* PtSe2 (Pnnm): DFT-PBEsol cell volume per atom 20 A^3/atom; vs observed: PtSe2 (P-3m1): volume 20.18 Å³/atom (diffraction)
* Mg2ScPd2 (C2/m): rev-vdW-DF2 cell volume per atom 18 A^3/atom
* ordered LiMg$_{0.5}$Zn$_{0.5}$H$_3$ (R3): PET-OMat-S (machine-learned potential) cell volume per atom 9 A^3/atom
* MgCdSSe (P3m1), at 8 GPa: DFT (LDA) cell volume per atom 22 A^3/atom
* HfV3Si2C6 (P3m1): DFT (r2SCAN) cell volume per atom 12 A^3/atom
* C$_3$CdMg$_2$N$_6$ (C2/m): DFT (LDA) cell volume per atom 11 A^3/atom
* SSeSn$_3$Te (C2): DFT (r2SCAN) (remark: doubtful: the cells may differ in a second way, such as a distortion that only some of them made, so their differences needn't come from the stated change) cell volume per atom 29 A^3/atom
* AgInGeTeS$_{3}$ (P1): DFT (r2SCAN) cell volume per atom 27 A^3/atom
* Al5As3Sb2 (Imm2), +2% biaxial strain in the (001) plane: DFT (r2SCAN) cell volume per atom 26 A^3/atom
* Mg3MoP4 (Pmn21), -0.5% uniaxial strain along [100]: hybrid DFT (HSE06) cell volume per atom 24 A^3/atom
* B$_4$NiW$_3$ (Cm): r²SCAN+rVV10 cell volume per atom 10 A^3/atom
* Ta3Nb3S4 (Amm2): HSE06+D3(BJ) (remark: doubtful: it relaxed to a cell whose proportions differ from the given one's by over 8%) cell volume per atom 15 A^3/atom
* antimony sulfoiodide (C2/m): MACE-MPA-0+D3(BJ) (machine-learned potential) cell volume per atom 30 A^3/atom; vs observed: SbSI (Pnma): volume 29.73 Å³/atom (diffraction)
* Au$_2$PtY (P4/mmm): hybrid DFT (HSE06) cell volume per atom 19 A^3/atom
* Ag$_2$Hf (P4/nmm): TM cell volume per atom 18 A^3/atom
* hexagonal CGaV2 (P63/mmc): optB86b-vdW cell volume per atom 12 A^3/atom
* C$_5$Ge$_3$Ti$_2$ (P3m1): DFT (r2SCAN) cell volume per atom 12 A^3/atom
* Ba$_3$Mn$_2$S$_6$ (I4/mmm): DFT (r2SCAN) cell volume per atom 26 A^3/atom
* Ge$_2$Ir (Fm$\bar{3}$m): DFT-PBEsol cell volume per atom 17 A^3/atom
* NiNb (P21/m): DFT (r2SCAN) cell volume per atom 14 A^3/atom
* ZrCu5 (P6/mmm): DFT-PBEsol cell volume per atom 13 A^3/atom
* SnSi2 (P3m1): SevenNet-0 (machine-learned potential) cell volume per atom 25 A^3/atom
* ordered In$_{0.5}$Ga$_{0.5}$S$_{0.75}$Se$_{0.25}$ (R3m), +1% (0001) biaxial strain: HSE06+D3(BJ) cell volume per atom 24 A^3/atom
* nickel germanide (Pmmn): PET-MAD-S 1.6 (machine-learned potential) cell volume per atom 13 A^3/atom; vs observed: NiGe (Pnma): volume 13.40 Å³/atom (diffraction)